{"formula": "YNbSe4", "sg": "C2/c, no. 15", "xc": "MACE-MPA-0 (machine-learned potential)", "VRH shear modulus G [GPa]": 9.23, "VRH Young's modulus [GPa]": 26.02, "Poisson's ratio (Voigt–Reuss–Hill average)": 0.409, "longitudinal sound speed in the polycrystalline material [km s⁻¹]": 3.317, "v_t (polycrystal) [km s⁻¹]": 1.300, "θ_D from elastic constants [K]": 149.6}
{"formula": "Mo3S2Se4", "sg": "P-3m1, no. 164", "xc": "rev-vdW-DF2", "atomic volume [Å³/atom]": 19}
{"formula": "ZnAu2GeS2Se2", "sg": "C2", "xc": "hybrid DFT (HSE06)", "calculated minimum direct band gap [eV]": 1.460}
{"formula": "HfTa2N", "sg": "P4/nmm", "case": "at 4 GPa", "xc": "DFT-LDA", "average DOS within approximately ±0.2 eV of the Fermi level [states/eV per atom]": 0.658}
{"formula": "LaSbO4", "sg": "I41/a, no. 88", "xc": "r²SCAN+D3(BJ)", "effective mass of electrons [mₑ]": 0.49}
{"formula": "ε-Co3N", "xc": "hybrid DFT (HSE06)", "calculated energy band gap [eV]": 0.0}
{"formula": "Ru2Ni", "sg": "I4/mmm, no. 139", "xc": "hybrid DFT (HSE06)", "formation enthalpy [eV per atom]": 0.2}
{"formula": "scheelite-type ScVO4", "measured": "ScVO4 (I41/amd): optical gap = 3.49 eV (77 K, lowest band of the luminescence excitation spectrum)", "xc": "PBEsol+SOC", "calculated minimum direct band gap [eV]": 2.373}
{"formula": "TiCuB", "sg": "P-3m1, no. 164", "xc": "MACE-MPA-0 (machine-learned potential)", "remark": "without LO-TO splitting", "highest optical phonon frequency at Γ [cm-1]": 771}
{"formula": "TiSe2", "sg": "R-3m, no. 166", "measured": "TiSe2 (1T, normal (undistorted) phase, P-3m1): band gap = 0.08 eV (single crystal, ARPES)", "xc": "hybrid DFT (HSE06)", "calculated energy band gap [eV]": 0.0}
{"formula": "PbGeTe4", "sg": "I422, no. 97", "case": "+0.5% biaxial strain in the (001) plane", "xc": "DFT (r2SCAN)", "average DOS within approximately ±0.2 eV of the Fermi level [states/eV per atom]": 0.121, "energy relative to the unstrained structure [meV/atom]": 0.418, "average in-plane stress (tensile positive) [GPa]": 0.440}
{"formula": "LaLu3O6", "sg": "Pmn21, no. 31", "case": "+1% biaxial strain in the (100) plane", "xc": "DFT (r2SCAN)", "low-frequency dielectric constant": 26}
{"formula": "LaVO4", "sg": "I41/a, no. 88", "case": "started as C2/c", "measured": "LaVO4 (P21/c): volume = 13.90 Å³/atom (293 K, diffraction)", "xc": "DFT-LDA", "atomic volume [Å³/atom]": 13}
{"formula": "HgMn3STe3", "sg": "Amm2, no. 38", "case": "on the lattice of HgZn3STe3", "xc": "DFT (PBEsol)", "net spin moment [μB/atom]": 1.8}
{"formula": "InGaSSe", "sg": "P63mc, no. 186", "case": "+0.75% shear strain between [1-100] and [0001]", "xc": "r²SCAN+D3(BJ)", "energy relative to the unstrained structure [meV/atom]": 0.039, "shearing stress (τ) [GPa]": 0.064}
{"formula": "Pb4ZnS5", "sg": "R-3m", "xc": "DFT (r2SCAN)", "atomic volume [Å³/atom]": 24}
{"formula": "InAl2GaN2Sb2", "sg": "Pm, no. 6", "xc": "DFT (PBEsol)", "lowest zone-centre optic mode frequency (negative when imaginary) [cm-1]": 53.66}
{"formula": "Li3YSc2S3Te3", "sg": "P31m", "case": "-1.6% biaxial strain in the (10-10) plane", "xc": "DFT (PBEsol)", "energy relative to the unstrained structure [meV/atom]": 3.180, "average in-plane stress (tensile positive) [GPa]": -1.333}
{"formula": "Mg4Cd2TeSe5", "sg": "P1", "case": "+2% uniaxial strain along [001]", "xc": "TPSSh", "calculated minimum direct band gap [eV]": 2.512}
{"formula": "Sn4S7Se", "sg": "R3m, no. 160", "xc": "DFT (PBEsol)", "lowest zone-centre optic mode frequency (negative when imaginary) [cm-1]": 55.06}
{"formula": "YTiWIr2", "sg": "I-4m2", "xc": "DFT (PBEsol)", "compression modulus [GPa]": 187}
{"formula": "Al3PAs2", "sg": "P3m1", "xc": "GFN1-xTB (tight binding)", "VRH shear modulus G [GPa]": 31.05, "VRH Young's modulus [GPa]": 80.89, "elastic modulus C11 [GPa]": 117.8, "elastic modulus C12 [GPa]": 47.86, "elastic modulus C13 [GPa]": 39.34, "elastic modulus C33 [GPa]": 125.9}
{"formula": "Fe5Ga", "sg": "C2/m, no. 12", "case": "+1.6% uniaxial strain along [010]", "xc": "DFT (PBEsol)", "remark": "without LO-TO splitting", "highest optical phonon frequency at Γ [cm-1]": 332}
{"formula": "TlGeSbCl6", "sg": "P312", "case": "on the lattice of TlGeSbBr6", "xc": "OFR2", "calculated energy band gap [eV]": 2.6}
{"formula": "V3Co4Zn", "sg": "R-3m", "xc": "DFT (PBEsol)", "net spin moment [μB/atom]": 0.6}
{"formula": "FeMn2Pt2Ni4", "sg": "Immm, no. 71", "xc": "MACE-MPA-0 (machine-learned potential)", "remark": "not the ground state", "VRH shear modulus G [GPa]": 76.05, "VRH Young's modulus [GPa]": 198.8, "highest Gamma-point phonon wavenumber of the calculated cell [cm-1]": 232.8, "alloy formation enthalpy from the I4/mmm parent compounds FePt4Ni4 and FeMn4Ni4 [meV/atom]": -63.25, "Poisson's ratio (Voigt–Reuss–Hill average)": 0.307, "longitudinal sound speed in the polycrystalline material [km s⁻¹]": 4.887}
{"formula": "YScNb2O8", "sg": "I-4, no. 82", "xc": "r²SCAN+D3(BJ)-ATM", "one-third of the trace of the high-frequency dielectric tensor": 4.799, "n_∞ (orientational average)": 2.191, "signed birefringence (n_ε − n_ω)": -0.090}
{"formula": "Zn2AsBr", "sg": "I-42d", "xc": "vdW-DF-C09", "reciprocal of the direction-averaged inverse hole effective mass [mₑ]": 0.719}
{"formula": "Ba2CuO2F", "sg": "R-3m, no. 166", "xc": "LDA+U", "elastic modulus C44 [GPa]": 13.18, "Poisson's ratio (Voigt–Reuss–Hill average)": 0.392, "longitudinal sound speed in the polycrystalline material [km s⁻¹]": 3.737, "v_t (polycrystal) [km s⁻¹]": 1.573, "θ_D from elastic constants [K]": 194.2}
{"formula": "Na2LiP", "sg": "P63/mmc, no. 194", "xc": "PET-MAD-S 1.6+D3(BJ) (machine-learned potential)", "remark": "doubtful", "directionally averaged lattice thermal conductivity κ_L at 300 K [W m-1 K-1]": 3.586, "lattice thermal conductivity κ_⊥ (normal to c) at 300 K [W m-1 K-1]": 3.553, "κ_L along the c axis at 300 K [W m-1 K-1]": 3.653, "average κ_L at 300 K (isotopically pure) [W m-1 K-1]": 3.612}
{"formula": "Hf3Rh2Pt", "sg": "P4/mmm", "xc": "SCAN", "remark": "doubtful: it includes the strain energy of another functional's geometry", "formation enthalpy [eV per atom]": -1.0}
{"formula": "Li5Ni", "sg": "P-62m", "case": "on the lattice of Li5Pd", "xc": "HISS+SOC", "lowest zone-centre optic mode frequency (negative when imaginary) [cm-1]": 96.35}